DFT-PBEsol predicts that neutral potassium on the rubidium site in Rb₂KCu₃As₂ (R3̄m) (32-atom cell, μ_i = μ_i(pure element)) has a defect formation enthalpy ΔH_f of -0.1 eV.

DFT-HSE06 predicts that the neutral silicon vacancy (site 2 of 2) in MgBeSi₂As₄ (I4̄) (64-atom cell, μ_i = μ_i(pure element)) (remark: doubtful: it includes the strain energy of another functional's geometry) has a defect formation enthalpy ΔH_f of 4.4 eV.

DFT-r2SCAN gives N substituting for O (site 5 of 8) in MgCdZn6O8 (Pm) (1 in 16) a lattice parameter along the a axis of 5.678 Å, a b lattice parameter of 3.263 Å, a length of lattice vector c of 10.62 Å, a doped-site bond distance d_avg, averaged over the 4 nearest neighbours of 1.984 Å and a lattice volume change on a per-atom basis of -0.035 %.

DFT-PBEsol gives the (112̄0) face of Mn₆CN₂ (P3̄1m) (thickness t = 9.4 Å) a net spin moment of 1.4 μB/atom.

AM05 predicts that RuRhAlSi (F4̄3m) has an electronic density of states near the Fermi level (within about 0.4 eV) of 0.346 states/eV per atom.

DFT-r2SCAN gives a cadmium atom occupying a calcium lattice site in Ca₄GeP (P4/mmm) (1/16 substitution) a substitution energy of 1.2 eV.

DFT-r2SCAN predicts that the (110) face of Ga₂NP (Pmc2₁) (thickness t = 9.1 Å) has an ionization potential (IP) of 5.5 eV.

MACE-MPA-0 (machine-learned potential) gives the (112̄0) face of LaFeSi₂ (R3̄m) (thickness t = 7.8 Å) a surface energy γ of 1.2 J m⁻².

PBEsol+DMFT gives V2CoNiSi2 (P-4m2) a highest long-lived on-site d-electron moment in the paramagnetic (PM) phase of 0.414 μ_B and a largest equal-time local magnetic moment of any d shell of 1.891 μ_B.

r²SCAN+SOC predicts that a neutral La vacancy (next to 6 Te) in La4PoTe3 (Pm-3m) (32-atom cell) has an electronic density of states near the Fermi level (within about 0.4 eV) of 0.654 states/eV per atom.

DFT-PBEsol predicts that the neutral potassium vacancy (site 2 of 2) in RbK₂LaI₆ (R3) (calculated in a cell of 30 atoms) has a total magnetic moment per cell of 1 μ_B and a max. atomic spin moment m_s of 0.122 μ_B.

DFT-PBEsol gives a magnesium atom occupying a silver lattice site in Cs₃Ag₃P₂ (R3̄m) (1/12 substitution) (remark: doubtful) a substitution energy of 0.3 eV.

DFT-r2SCAN gives an erbium atom occupying a scandium lattice site in thortveitite (Sc₂Si₂O₇) (1/8 substitution) a total magnetic moment per cell of 3 μ_B and a max. atomic spin moment m_s of 2.926 μ_B.

MACE-MPA-0 (machine-learned potential) predicts that Mg4Co (C2/c) has a minimum optical phonon frequency ω_min at the Γ point (imaginary modes negative) of -37.36 1/cm.

PET-OMat-S (machine-learned potential) predicts that Co substituting for Mn in MnIr4Ga3 (I4/mmm) (1 in 4) has a substitution energy of 1.0 eV.

DFT-PBEsol predicts that Ag₄Si (P4̄2₁c) has an incompressibility of 101 GPa.

DFT-PBEsol gives Mo₃As₂P (R32) an electronic density of states near the Fermi level (within about 0.4 eV) of 0.449 states/eV per atom and a ΔE_mix vs. P6̄m2 MoP and P6̄m2 MoAs of 16.74 meV atom⁻¹.

DFT (LDA) predicts that the (112̄0) face of BaSrCuGe (R3m) (thickness t = 8.6 Å) has a work function Φ of 2.8 eV.

HSE12 gives a gallium atom occupying a zinc lattice site in La₁₃Zn₂ (P1̄) (1/4 substitution) an electronic density of states near the Fermi level (within about 0.4 eV) of 1.002 states/eV per atom.

HSE12s predicts that SrY3Zn4 (P4/mmm) has an electronic density of states near the Fermi level (within about 0.4 eV) of 0.630 states/eV per atom.

DFT-r2SCAN predicts that the (100) surface of Ti4N3 (I4/mmm) (6.3 Å film) has a mean nearest-neighbour distance of 2.036 Å, a vertical distance between the film's topmost and bottommost nuclei of 4.442 Å and a minimum interatomic distance of 1.969 Å.

DFT-r2SCAN predicts that F substituting for O (site 11 of 14) in La2Si2O7 (P1) (1 in 28) (remark: doubtful: two programs disagree under PBEsol) has a total magnetic moment per cell of 0.334 μ_B.

When bulk CaGe3 (I4/mmm) is measured, the band gap is 0 eV (a metal, no gap). r²SCAN+rVV10 gives the (101) face of CaGe₃ (I4/mmm) (thickness t = 12.6 Å) a computed bandgap of 0.0 eV.

DFT-HSE06 gives LaBiTe (Pnma) a computed widest band gap in the vicinity of the Fermi level of 0.480 eV and a computed energy of the lowest unoccupied state relative to the highest occupied state of 0.480 eV.